How well do first-principles methods describe CaPtGe (Pnma)?

Volume
- expt.: 19.59 Å³/atom (diffraction)
- calculated, r²SCAN: 19.61 Å³/atom
- calculated, GGA-PBEsol: 19.21 Å³/atom
- calculated, GGA-PBE: 20.07 Å³/atom